HgHfPd (P4/nmm) by PBEsol => wavenumber of the lowest-lying optical phonon at the Brillouin zone centre (negative if imaginary) 56.01 cm^-1
In2Al2PSb3 (P3m1) by PBEsol => formation energy -0.11 eV per atom
Zn2SnSiN4 (I-4) by r²SCAN+D3(BJ) => conduction-band effective mass 0.21 m_e
BiTlF6 (R-3) by r2SCAN (remark: doubtful: it relaxed to a cell whose proportions differ from the given one's by over 8%) => static dielectric constant κ 10.8
Ba2Br5 (Ibam), -1.5% biaxial strain in the (001) plane by HSE12s => volume per atom 32.3 A^3/atom
Ga3AlN3P (P3m1) by MACE-MPA-0 (machine-learned potential) => wavenumber of the lowest-lying optical phonon at the Brillouin zone centre (negative if imaginary) 78.69 cm^-1
PbCdSn2Te2Se2 (Pmmm) by HSE06 => volume per atom 29.3 A^3/atom
Ga3Sn (Pm-3m) by HSE06 (remark: doubtful) => density of states within about 0.2 eV of the Fermi energy 0.359 states/eV per atom, average Fermi velocity 12.43 10⁵ m/s
Cs2SeBr6 (Fm-3m) by r²SCAN+rVV10 => theoretical smallest valence-to-conduction band gap at the same k-point 2.331 eV
MgWF6 (Fm-3m) by PBEsol => longitudinal wave speed c_L in a polycrystal 5.340 km/s, polycrystalline transverse sound velocity 2.736 km/s, Θ_D (elastic) 367.8 K
Gd2S3-type Sc2O3 by PBEsol => volume per atom 10.1 A^3/atom; vs measured: Sc2O3 (Ia-3): volume = 11.96 Å³/atom (diffraction)
Ba3Zr2PbO9 (P-3m1) by PBEsol => conduction-band effective mass 0.64 m_e
NbNi4Al5 (P4/mmm) by PBEsol (remark: without LO-TO splitting) => top zone-centre optical mode 361 cm^-1
Sc2ZrAg3 (P4/mmm), on the lattice of Sc2ZrPd3 by HSEsol => density of states within about 0.2 eV of the Fermi energy 0.685 states/eV per atom
NaCaP (P4/nmm) by r2SCAN => crystal density 2.268 g/cm3, mean nearest-neighbour distance 2.905 angstrom, lattice constant a 4.245 angstrom, c-axis length 7.642 angstrom, ⟨d⟩ from the Na site to its 12 NNs 3.129 angstrom
SiP (I4mm) by HSE06 => theoretical electronic band gap 0.00 eV; vs measured: SiP (Cmc21): band gap = 1.71 eV
HgP2 (I4122) by PBEsol => density of states within about 0.2 eV of the Fermi energy 0.079 states/eV per atom, shear modulus (VRH average) 10.85 GPa, VRH-averaged elastic modulus E 30.46 GPa, C11 61.91 GPa, C12 42.65 GPa, C13 44.23 GPa
Cd2Si2PSbAs2 (C2) by LDA => formation energy -0.06 eV per atom
K3AuC4N4 (R3c) by r2SCAN => formation energy -0.26 eV per atom
SbBr3 (P-1), at 1 GPa by TPSSh => theoretical electronic band gap 2.65 eV
LaPt2Mg2 (P4/mmm) by HSE06 (remark: without LO-TO splitting) => top zone-centre optical mode 340 cm^-1
TaAl (P-6m2) by HSE06 => density of states within about 0.2 eV of the Fermi energy 0.332 states/eV per atom, average Fermi velocity 7.103 10⁵ m/s
La2AgCuSi2 (P-6m2) by HSEsol+SOC => volume per atom 22.0 A^3/atom
CaIrGe3 (I4mm) by PET-OMat-S (machine-learned potential) => formation energy -0.50 eV per atom
Ga3PAsBi (Imm2) by r²SCAN+SOC => theoretical electronic band gap 0.00 eV
Y2C3N6 (C2/m) by PET-OMat-S (machine-learned potential) => formation energy -0.90 eV per atom
RbMgAsBr3Cl3 (P1) by BEEF-vdW => volume per atom 33.4 A^3/atom
hexagonal Al4SiC4, +2% uniaxial strain along [1-100] by HSE06 => lattice constant a 3.315 angstrom, c-axis length 21.63 angstrom, crystal density 3.009 g/cm3, mean nearest-neighbour distance 1.936 angstrom, minimum first-shell distance around Al 1.907 angstrom, maximum first-shell Al–neighbour separation r_max 2.190 angstrom; vs measured: unstrained Al4SiC4 (hexagonal, P63mc): density = 3.03 g/cm³; unstrained Al4SiC4 (8H, P63mc): a = 3.277, c = 21.676 Å (X-ray diffraction)
Cs2AgAs (Cmcm) by r²SCAN+D4 => hole eff. mass (directional harmonic avg.) 1.214 m_e
MgHgO2 (R-3m), +2.4% uniaxial strain along [0001], other dimensions held by vdW-DF-C09 => total energy per atom referenced to zero strain 9.275 meV per atom, longitudinal stress in uniaxial tension (+) or compression (−) 9.023 GPa
Mo2Ru2CN (Imm2) by PET-OMAD-S (machine-learned potential) => volume per atom 11.7 A^3/atom
Cu2GaAlSe4 (I-42m) by PBEsol => formation energy -0.52 eV per atom